First-principles data

We ran HSE06+D3 on an atomically thin sheet of trigonal InGaSTe (P-3m1) (1 layer) and found that its computed VBM–CBM gap is 0.81 eV.

When a slab cut parallel to the (001) plane of KNaZnSe2 (about 8 Å thick (on the ordered crystal's own axes), with O for the outermost Se) is calculated with DFT (r2SCAN), the computed VBM–CBM gap is 2.34 eV.

When the (110) facet of orthorhombic Au2CuSn3 (Cmcm) (8.3 Å film) is calculated with hybrid DFT (HSE06), the computed VBM–CBM gap is 0.00 eV.

We ran AM05 on the (001) facet of monoclinic VNbO4 (C2/m) (12.5 Å film) and found that its computed VBM–CBM gap is 0.00 eV.

We ran DFT (PBEsol) on the (010) facet of orthorhombic Sc2SbBi (Pbcm) (3.6 Å film) and found that its computed VBM–CBM gap is 0.21 eV.

We ran OFR2 on tetragonal Ga8N (I4/mmm) and found that its computed VBM–CBM gap is 0.00 eV.

When the (110) facet of tetragonal TaNiAl2 (P4/mmm) (10.0 Å film) is calculated with HSE03+SOC, the computed VBM–CBM gap is 0.00 eV.

When ZrSeHI (R3m) is calculated with HLE16, the computed VBM–CBM gap is 1.67 eV.

We ran r2SCAN+rVV10 on the (100) surface of AgCd2GaSe4 (I-42m) (15.0 Å film) and found that its computed VBM–CBM gap is 1.15 eV. Experiment gives bulk AgCd2GaSe4 (Pmn21) a band gap of 1.7 eV (293 K, optical absorption edge).

We ran HSE12 on the (110) facet of tetragonal Ta4Ru5Zn (P4/mmm) (6.7 Å film) and found that its computed VBM–CBM gap is 0.00 eV.

We ran HSE12 on a slab cut parallel to the (100) plane of magnesium tin nitride (about 9 Å thick ({10-10} on the underlying hexagonal axes)) and found that its computed VBM–CBM gap is 1.47 eV.

When tetragonal BeCu2Br4 (I-42m) is calculated with DFT (PBEsol), the computed VBM–CBM gap is 1.86 eV.

When the (100) surface of Ni2CuAl (I4/mmm) (9.3 Å film) is calculated with DFT (PBEsol), the computed VBM–CBM gap is 0.00 eV.

We ran hybrid DFT (HSE06) on the (110) surface of Ge2SbTe4 (C2/m) (11.6 Å film) and found that its computed VBM–CBM gap is 0.00 eV.

We ran DFT (LDA) on tetragonal VPt6Pd (P4/mmm) and found that its computed VBM–CBM gap is 0.00 eV.

When an atomically thin sheet of monoclinic PtSnNb2S8 (Pm) (2 layers) is calculated with hybrid DFT (HSE06), the computed VBM–CBM gap is 0.00 eV.

We ran hybrid DFT (HSE06) on tetragonal Ir3InAl2 (P4/mmm) and found that its computed VBM–CBM gap is 0.00 eV.

We ran r2SCAN+rVV10 on orthorhombic Co4In3Sn4Pb (Amm2) and found that its computed VBM–CBM gap is 0.00 eV.

When a slab cut parallel to the (100) plane of Pt4In (about 9 Å thick ({310} on the underlying cubic axes), with Ir for the outermost Pt) is calculated with hybrid DFT (HSE06), the computed VBM–CBM gap is 0.00 eV.

When the (100) facet of monoclinic MnAu6Ag2 (C2/m) (8.6 Å film) is calculated with DFT (r2SCAN), the computed VBM–CBM gap is 0.00 eV.

When a (010) film of Rb2AgNbS4 (about 14 Å thick) is calculated with hybrid DFT (HSE06), the computed VBM–CBM gap is 2.59 eV.

When the (100) facet of tetragonal Cd5SSe4 (I-4) (19.1 Å film) is calculated with HISS, the computed VBM–CBM gap is 1.63 eV.

We ran hybrid DFT (HSE06) on Ta4Pd (P-1) and found that its computed VBM–CBM gap is 0.00 eV.

We ran hybrid DFT (HSE06) on the (001) facet of tetragonal silver orthosilicate (P4_2/n) (4.6 Å film) and found that its computed VBM–CBM gap is 1.67 eV.